First-principles data

Task: estimate the r²SCAN result for VTaNb2N4 (space group P-6m2) (P-6m2 order with 9% unlike pairs).
Answer: mean atomic volume 10 A^3/atom

Task: estimate the MACE-MPA-0+D3(BJ) (machine-learned potential) result for TlI-type tin(II) sulfide ((100) in-plane biaxial strain of -0.5%).
Answer: mean atomic volume 24 A^3/atom
Experiment gives unstrained SnS (Pnma) a volume of 24.54 Å³/atom (diffraction).

Q: What does LDA give for the Ag-In compound Ag3In4 (space group I4/mmm, tetragonal)?
A: The mean atomic volume is 20 A^3/atom.

Q: What does r²SCAN give for SnSi3C4 (space group Amm2, orthorhombic) (+0.8% [100] uniaxial strain)?
A: The mean atomic volume is 12 A^3/atom.

Q: What does r²SCAN give for the Ni-Ir compound NiIr2 (space group Immm, orthorhombic)?
A: The mean atomic volume is 13 A^3/atom.

Task: estimate the MACE-MPA-0 (machine-learned potential) result for the Ti-Nb-Ru compound TiNbRu2 (space group P4/mmm, tetragonal) ((001) in-plane biaxial strain of -1%).
Answer: mean atomic volume 15 A^3/atom

Task: estimate the r²SCAN result for the scandium tantalum niobium oxide Sc2TaNbO8 (space group Immm, orthorhombic).
Answer: mean atomic volume 12 A^3/atom

Task: estimate the GGA-PBEsol result for the potassium vanadium telluride KVTe2 (space group R3m, rhombohedral).
Answer: mean atomic volume 28 A^3/atom

Task: estimate the PET-MAD-S 1.6 (machine-learned potential) result for the mercury zinc selenide HgZnSe2 (space group P3m1, trigonal) (external pressure of 0.5 GPa).
Answer: mean atomic volume 26 A^3/atom

Q: What does rev-vdW-DF2 give for ScGe2SbTe5 (space group P3m1, trigonal) ((0001) in-plane biaxial strain of -1%)?
A: The mean atomic volume is 29 A^3/atom.

Q: What does GGA-PBEsol give for the calcium cadmium phosphide CaCd2P2 (space group P-3m1, trigonal)?
A: The mean atomic volume is 22 A^3/atom.
When it is measured, the volume is 22.28 Å³/atom (diffraction).

Q: What does PET-MAD-S 1.6+D3(BJ) (machine-learned potential) give for germanium(IV) sulfide (space group P4_2/nmc, tetragonal) ((001) in-plane biaxial strain of -3%)?
A: The mean atomic volume is 22 A^3/atom.
As measured, unstrained GeS2 (I-42d) has a volume of 22.88 Å³/atom (diffraction).

Q: What does r²SCAN give for vacancy-ordered double perovskite caesium hexachloromolybdate(IV)?
A: The mean atomic volume is 31 A^3/atom.
In the lab, Cs2MoCl6 (Fm-3m) shows a volume of 29.58 Å³/atom (293 K, diffraction).

Q: What does GGA-PBEsol give for CoPt3Si4 (space group Pm) (+0.5% biaxial strain in the (001) plane)?
A: The mean atomic volume is 14 A^3/atom.

Q: What does PET-OMAD-S (machine-learned potential) give for Ti2MoCN2 (space group P3m1, trigonal)?
A: The mean atomic volume is 10 A^3/atom.

Task: estimate the LDA result for TiSi (space group Cmmm) (-2.4% uniaxial strain along [001]).
Answer: mean atomic volume 14 A^3/atom